Simulation summary

LiRbS in P42/mmc; PBEsol+D3; volume: 29 Å³ per atom; vs measured: LiRbS (P4/nmm): volume 23.67 Å³/atom (diffraction)
SrO2 in Cmcm, +2% biaxial strain in the (001) plane; r2SCAN; volume: 18 Å³ per atom; vs measured: unstrained SrO2 (I4/mmm): volume 13.76 Å³/atom (diffraction)
Nb2W in I4/mmm; r2SCAN; volume: 17 Å³ per atom
YScCu2Ge2 in P3m1; SevenNet-l3i5 (machine-learned potential); volume: 18 Å³ per atom
K3AgBr2 in I4/mmm; HSE06; volume: 39 Å³ per atom
LaZnGa2Al4 in P4/mmm; optB86b-vdW; volume: 19 Å³ per atom
elpasolite Cs2LiLuCl6; PET-OMat-S+D3(BJ) (machine-learned potential); volume: 28 Å³ per atom
BaMgGe in P4/nmm; PBEsol; volume: 28 Å³ per atom; vs measured: volume 28.42 Å³/atom (diffraction)
AuAsTe4 in C2/m, at 4.5 GPa; HSE06; volume: 25 Å³ per atom
Li2PbS3 in Imm2; LDA; volume: 22 Å³ per atom
Cd8Al in I4/mmm; r2SCAN; volume: 21 Å³ per atom
MoMnFeAl in P4mm, +1.2% biaxial strain in the (100) plane; LAK; volume: 13 Å³ per atom
Na4PdPtH4 in Cmmm; mBEEF; volume: 14 Å³ per atom
CuAl2-type AgIn2, -4.5% biaxial strain in the (110) plane; HSE06; volume: 22 Å³ per atom; vs measured: unstrained AgIn2 (I4/mcm): volume 22.17 Å³/atom (diffraction)
tetragonal YOF; PET-OMat-S (machine-learned potential); volume: 14 Å³ per atom; vs measured: YOF (R-3m): volume 13.10 Å³/atom (diffraction)
antiperovskite Mn4N in Pm-3m, at 12 GPa; MACE-MPA-0 (machine-learned potential); volume: 10 Å³ per atom; vs measured: Mn4N (Pm-3m) at ambient pressure: volume 11.57 Å³/atom (diffraction)
H4FeO2Br2 in C2/m; r2SCAN; volume: 14 Å³ per atom
Na2LiInI4 in I4/mmm; r2SCAN; volume: 35 Å³ per atom
BaSnF6 in Fm-3m, +1.6% biaxial strain in the (001) plane; PBEsol+D3; volume: 24 Å³ per atom
InGa2BAs4 in R3m, -1.6% biaxial strain in the (0001) plane; HSE06; volume: 21 Å³ per atom
Ta2Ti2CN in P3m1; HSE06; volume: 13 Å³ per atom
AgNO3 in R-3c; r2SCAN; volume: 13 Å³ per atom; vs measured: AgNO3 (Pbca): volume 12.97 Å³/atom (diffraction)
SrMgAlNbO6 in F-43m; AM05; volume: 11 Å³ per atom
ordered Cd0.4Zn0.6O in R3m; PBEsol; volume: 13 Å³ per atom